triclinic C₁₄H₁₄N₄O₄ [P1̄] (at p = 1 GPa) was studied in PET-MAD-S 1.6+D3(BJ) (machine-learned potential) (remark: without LO-TO splitting), where its highest zone-center phonon equals 3227 cm-1.
cubic O₆PtSr₂Ti [Fm3̄m] was studied in PBEsol, where its formation energy equals -2.41 eV/atom.
trigonal GeInP [P3m1] (using the AlGeP cell parameters) was studied in OFR2, where its computed smallest direct gap equals 0.727 eV.
cubic AlNbNiTa [F4̄3m] was studied in HSE06, where its computed band gap equals 0.00 eV.
monoclinic GeIr₄Si₃Zr₄ [Pm] (under uniaxial strain of -4.5% in the [100] direction, other dimensions fixed) was studied in PBEsol, where its density of states within about 0.4 eV of the Fermi level equals 0.531 states/eV per atom, its energy relative to the unstrained cell equals 36.88 meV/atom and its uniaxial stress, positive in tension equals -17.21 GPa.
Within LDA, tetragonal CdMgS₂ [P4/mmm] (using the MgCdSe₂ cell parameters) is found to have a shear modulus (Hill average) of 29.50 GPa, a Young's modulus (Hill average) of 72.90 GPa, an elastic constant C11 of 92.49 GPa, an elastic constant C12 of 11.92 GPa, an elastic constant C13 of 33.29 GPa and an elastic constant C33 of 71.50 GPa.
TiTaCo3Ag [R3m] was studied in PBEsol, where its magnetic moment equals 0.12 μB/atom.
hexagonal CuNiS₂ [P6₃/mmc] was studied in PBEsol, where its volume equals 15.9 Å³/atom.
tetragonal SnTaTi₂ [P4₂/mmc] ((001) in-plane biaxial strain of +2%) was studied in r2SCAN+SOC, where its volume equals 18.6 Å³/atom.
Ba3Ti2O7 [Imm2] (-2% biaxial strain in the (010) plane) was studied in SG4, where its volume equals 13.7 Å³/atom.
cubic CoRuV₆ [Pm3̄] was studied in PBEsol, where its volume equals 12.6 Å³/atom.
Within HSE06, orthorhombic Ag₆Hf₃TiZr₂ [Cmm2] is found to have a formation energy of -0.09 eV/atom.
CuNb13O33 [C2/m] was studied in AM05, where its computed band gap equals 0.96 eV.
Measurements on SrO2 (I4/mmm) at ambient pressure find a volume of 13.76 Å³/atom (diffraction). Within r2SCAN, tetragonal strontium peroxide (SrO₂) [I4/mmm] (at p = 12 GPa) is found to have a volume of 12.6 Å³/atom.
Within HSE06, rhombohedral Cd₃S₃Se₂Sn₂ [R3m] is found to have a computed band gap of 1.00 eV.
cubic Ba₂IrPtS₆ [Fm3̄m] was studied in r2SCAN, where its formation energy equals -0.85 eV/atom.
trigonal CrI₆LiRb₂ [P3̄m1] (-2.25% biaxial (0001) strain at constant perpendicular cell length) was studied in PBEsol, where its mean distance to the nearest neighbour equals 2.943 Å, its shortest distance from Li to its first shell of neighbours equals 2.871 Å and its longest distance from Li to its first shell of neighbours equals 2.871 Å.
tetragonal GeNi₂Pd₂Si [P4/mmm] was studied in WC (remark: doubtful: it includes the strain energy of another functional's geometry), where its formation energy equals -0.41 eV/atom.
In the lab, Mg2Ni (P6222) shows a volume of 17.25 Å³/atom (diffraction). hexagonal Mg2Ni [P6222] was studied in PET-OMat-S (machine-learned potential), where its volume equals 17.0 Å³/atom.
Within PBEsol, cubic AsBi₂NNi₆ [Fm3̄m] is found to have a volume of 14.3 Å³/atom.
orthorhombic Ga₃PtY₄ [Imm2] was studied in r2SCAN, where its volume equals 23.4 Å³/atom.
monoclinic C₈H₂Cl₄O₄ [C2/m] (at p = 1.5 GPa) was studied in HSE06+D3 (remark: doubtful), where its electron effective mass equals 2.00 m_e.
cubic Ba₄STe₃ [Pm3̄m] was studied in r2SCAN, where its density equals 4.814 g/cm³, its mean distance to the nearest neighbour equals 3.464 Å, its lattice constant a equals 6.928 Å and its mean distance from the Ba site to its 6 nearest neighbours equals 3.464 Å.
Within mBJ, cubic nickel(II) orthosilicate (Ni₂SiO₄) [Fd3̄m] (uniaxially strained by -1.5% along [111]) is found to have a magnetic moment of 0.57 μB/atom.